[DD-r2SCANH] Bi₂AsS₂ [#12]: theoretical largest energy gap near the Fermi level = 0.812 eV, theoretical occupied-unoccupied gap = 0.812 eV
[HSE06+D3(BJ)] SnS2 [C2/m], P substituting for S, 1 in 24: theoretical largest energy gap near the Fermi level = 1.988 eV, theoretical occupied-unoccupied gap = 1.988 eV, total spin magnetic moment of the cell = 1 Bohr magnetons, largest on-site spin moment = 0.558 Bohr magnetons; vs experiment: SnS2 (P-3m1): band gap 2.21 eV (single crystal, grown by chemical vapor transport)
[rev-vdW-DF2] SbSe2 [C2/m], Bi substituting for Sb, 1 in 12: theoretical largest energy gap near the Fermi level = 0.516 eV, theoretical occupied-unoccupied gap = 0.516 eV
[HSE06] LiLa₂FeO₆ [#148], K atom occupying a La lattice site (KLa), 1 out of 8 (remark: not the ground state): theoretical largest energy gap near the Fermi level = 1.925 eV, theoretical occupied-unoccupied gap = 0.000 eV, total spin magnetic moment of the cell = 14 Bohr magnetons, largest on-site spin moment = 2.700 Bohr magnetons
[HSE06] BaMgH₄ [#63]: theoretical largest energy gap near the Fermi level = 3.272 eV, theoretical occupied-unoccupied gap = 3.272 eV
[LDA] Ca₄LaB₃O₁₀ [#8], S atom occupying an O lattice site (SO) (site 2 of 6), 10% S doping: theoretical largest energy gap near the Fermi level = 3.255 eV, theoretical occupied-unoccupied gap = 3.255 eV
[r2SCAN] SrMgGe [#62], Sb atom occupying a Ge lattice site (SbGe), 1 out of 8: theoretical largest energy gap near the Fermi level = 0.390 eV, theoretical occupied-unoccupied gap = 0.000 eV
[RS-DDH] Lu₂ScAlO₆ [#146], Hf atom occupying a Sc lattice site (HfSc), 1 out of 4: theoretical largest energy gap near the Fermi level = 4.203 eV, theoretical occupied-unoccupied gap = 2.189 eV, total spin magnetic moment of the cell = 1 Bohr magnetons, largest on-site spin moment = 0.096 Bohr magnetons
[evGW@r2SCAN] RbCrC₂O₆ [#148], Ge atom occupying a C lattice site (GeC), 1 out of 8: theoretical largest energy gap near the Fermi level = 6.326 eV, theoretical occupied-unoccupied gap = 6.326 eV
[PBEsol] tetragonal silver indium selenide, W atom occupying an In lattice site (WIn), 1 out of 8: theoretical largest energy gap near the Fermi level = 0.230 eV, theoretical occupied-unoccupied gap = 0.000 eV; vs experiment: undoped AgInSe2 (chalcopyrite, I-42d): band gap 1.24 eV
[HSE06] M-type GdTaO4 [C2/c], Nb substituting for Gd, 1 in 4: theoretical largest energy gap near the Fermi level = 3.007 eV, theoretical occupied-unoccupied gap = 1.986 eV, total spin magnetic moment of the cell = 23 Bohr magnetons, largest on-site spin moment = 6.940 Bohr magnetons
[r2SCANh] K₂ZnTe₂ [#15], neutral Zn monovacancy (VZn), 30-atom supercell: theoretical largest energy gap near the Fermi level = 2.352 eV, theoretical occupied-unoccupied gap = 0.000 eV, total spin magnetic moment of the cell = 2 Bohr magnetons, largest on-site spin moment = 0.321 Bohr magnetons; vs experiment: undoped K2ZnTe2 (Ibam): band gap 3.0 eV (powder, optical)
[LAK] Cs₂NaLiTe₂ [#115]: theoretical largest energy gap near the Fermi level = 2.752 eV, theoretical occupied-unoccupied gap = 2.752 eV
[HSE06] Na2Ca2C3O9 [Amm2]: theoretical largest energy gap near the Fermi level = 6.566 eV, theoretical occupied-unoccupied gap = 6.566 eV; vs experiment: optical gap 6.05 eV (powder, UV cutoff edge in diffuse reflectance)
[r2SCAN] Ga5Al3P5As3 [Pm]: theoretical largest energy gap near the Fermi level = 0.776 eV, theoretical occupied-unoccupied gap = 0.776 eV
[PBEsol+U] BaMnF4 [Cmc21], Ni substituting for Mn, 1 in 4 (remark: not the ground state): theoretical largest energy gap near the Fermi level = 3.262 eV, theoretical occupied-unoccupied gap = 3.262 eV
[DD-r2SCANH] tetradymite Bi₂Te₂S, Si atom occupying a Bi lattice site (SiBi), 1 out of 14: theoretical largest energy gap near the Fermi level = 0.418 eV, theoretical occupied-unoccupied gap = 0.418 eV, total spin magnetic moment of the cell = 1 Bohr magnetons, largest on-site spin moment = 0.280 Bohr magnetons; vs experiment: undoped Bi2Te2S (R-3m): band gap 0.22 eV (polycrystal, from the Seebeck coefficient against temperature)
[HISS] V2Se3, neutral Se vacancy (site 1 of 3) in a sheet, 30-atom cell: theoretical largest energy gap near the Fermi level = 0.478 eV, theoretical occupied-unoccupied gap = 0.478 eV
[r2SCAN] LaGaSe₂ [#5], neutral Ga monovacancy (VGa), 32-atom supercell: theoretical largest energy gap near the Fermi level = 0.244 eV, theoretical occupied-unoccupied gap = 0.000 eV
[PBEsol] CsScMnBr₆ [#149], Cl atom occupying a Br lattice site (ClBr), 16.7% Cl doping: theoretical largest energy gap near the Fermi level = 2.009 eV, theoretical occupied-unoccupied gap = 2.009 eV
[mTASK] chalcopyrite-type zinc germanium phosphide: theoretical largest energy gap near the Fermi level = 2.016 eV, theoretical occupied-unoccupied gap = 2.016 eV; vs experiment: band gap 2.2 eV
[MVS] orthorhombic ZnSiN2 [Pna21], Se substituting for Si, 1 in 8: theoretical largest energy gap near the Fermi level = 2.053 eV, theoretical occupied-unoccupied gap = 2.053 eV
[r2SCAN] double perovskite Sr2AlTaO6 [Fm-3m], Cu substituting for Ta, 1 in 4: theoretical largest energy gap near the Fermi level = 3.818 eV, theoretical occupied-unoccupied gap = 0.136 eV
[r2SCAN] scheelite scandium vanadate, Pb atom occupying a vanadium lattice site (Pb_{V}), 1 out of 4: theoretical largest energy gap near the Fermi level = 2.401 eV, theoretical occupied-unoccupied gap = 0.000 eV; vs experiment: undoped ScVO4 (I41/amd): optical gap 3.49 eV (77 K, lowest band of the luminescence excitation spectrum)
[CAM-B3LYP] hafnium trisulfide [#11], Ni atom occupying a Hf lattice site (NiHf), 1 out of 8 (remark: doubtful): theoretical largest energy gap near the Fermi level = 3.141 eV; vs experiment: undoped HfS3 (monoclinic P2_1/m, P21/m): band gap 2.45 eV (single crystal, UV-VIS absorption)
[DD-RSH-CAM] indium vanadate-I: theoretical largest energy gap near the Fermi level = 6.461 eV, theoretical occupied-unoccupied gap = 6.461 eV
[HSE06] Cd3Hg3Se2Te4 [P1], neutral Cd vacancy (site 2 of 3), 24-atom cell (remark: doubtful: the run may have ended in a false, metastable or unconverged electronic or spin state): theoretical largest energy gap near the Fermi level = 0.813 eV, theoretical occupied-unoccupied gap = 0.019 eV
[DD-RSH-CAM] Ba₂HfSe₄ [#11], Ta atom occupying a Hf lattice site (TaHf), 1 out of 4: theoretical largest energy gap near the Fermi level = 1.876 eV, theoretical occupied-unoccupied gap = 1.787 eV, total spin magnetic moment of the cell = 1 Bohr magnetons, largest on-site spin moment = 0.642 Bohr magnetons
[rev-vdW-DF2] alpha-lead(II) oxide [#129], Ge atom occupying a Pb lattice site (GePb), 1 out of 16: theoretical largest energy gap near the Fermi level = 1.128 eV, theoretical occupied-unoccupied gap = 1.128 eV; vs experiment: undoped PbO (α-PbO litharge, tetragonal, P4/nmm): band gap 1.92 eV
[r2SCAN+rVV10] Cs₂LaLuS₄ [#164]: theoretical largest energy gap near the Fermi level = 2.522 eV, theoretical occupied-unoccupied gap = 2.522 eV
[HSE06] alpha-cesium tetraiodocadmate, Au atom occupying a Cd lattice site (AuCd), 1 out of 4: theoretical largest energy gap near the Fermi level = 3.192 eV, theoretical occupied-unoccupied gap = 0.000 eV
[PBEsol] Cd3Hg2Te5 [Cm], neutral Cd interstitial, 30-atom cell: theoretical largest energy gap near the Fermi level = 0.277 eV, theoretical occupied-unoccupied gap = 0.277 eV